Simulation summary

K5Ti6Te12 (No. 8) was studied in r²SCAN+rVV10, where its average volume per atom equals 30.4 Å3/atom. HgBe4Se5 (No. 143) was studied in r²SCAN+rVV10, where its average volume per atom equals 19.2 Å3/atom. Experiment gives YCu2 (Imma) a volume of 18.07 Å³/atom (diffraction). YCu2 (No. 191) was studied in r²SCAN, where its average volume per atom equals 18.2 Å3/atom. TbZrVO6 (No. 13) was studied in r²SCAN, where its average volume per atom equals 12.0 Å3/atom. As measured, MnCO3 (R-3c) has a volume of 10.29 Å³/atom (295 K, diffraction). Within r²SCAN+U, calcite-type MnCO3 is found to have an average volume per atom of 10.3 Å3/atom. Within r²SCAN, Al2B (No. 63) is found to have an average volume per atom of 12.2 Å3/atom. Within r²SCAN, ScRu3Au (No. 7) is found to have an average volume per atom of 15.7 Å3/atom. Within r²SCAN+rVV10, Cu2Hg2SnSe4Cl2 (No. 1) (non-spin-polarized) is found to have an average volume per atom of 24.3 Å3/atom. CuMgNiCoSe4 (No. 156) was studied in r²SCAN+rVV10, where its average volume per atom equals 17.5 Å3/atom. Si3S4 (No. 180) was studied in r²SCAN+rVV10, where its average volume per atom equals 36.7 Å3/atom. GaGe2As (No. 31) was studied in r²SCAN, where its average volume per atom equals 22.9 Å3/atom. Within r²SCAN, Ni3Pd2Cu (No. 123) is found to have an average volume per atom of 12.2 Å3/atom. Ag3Ge2 (No. 74) was studied in r²SCAN, where its average volume per atom equals 19.6 Å3/atom. RbBa3Ni2Ir2O12 (No. 187) was studied in r²SCAN, where its average volume per atom equals 13.6 Å3/atom. YInTiO5 (Cmc21) was studied in r²SCAN, where its average volume per atom equals 12.3 Å3/atom. TiSnO4 (No. 14) was studied in r²SCAN+rVV10, where its average volume per atom equals 11.2 Å3/atom.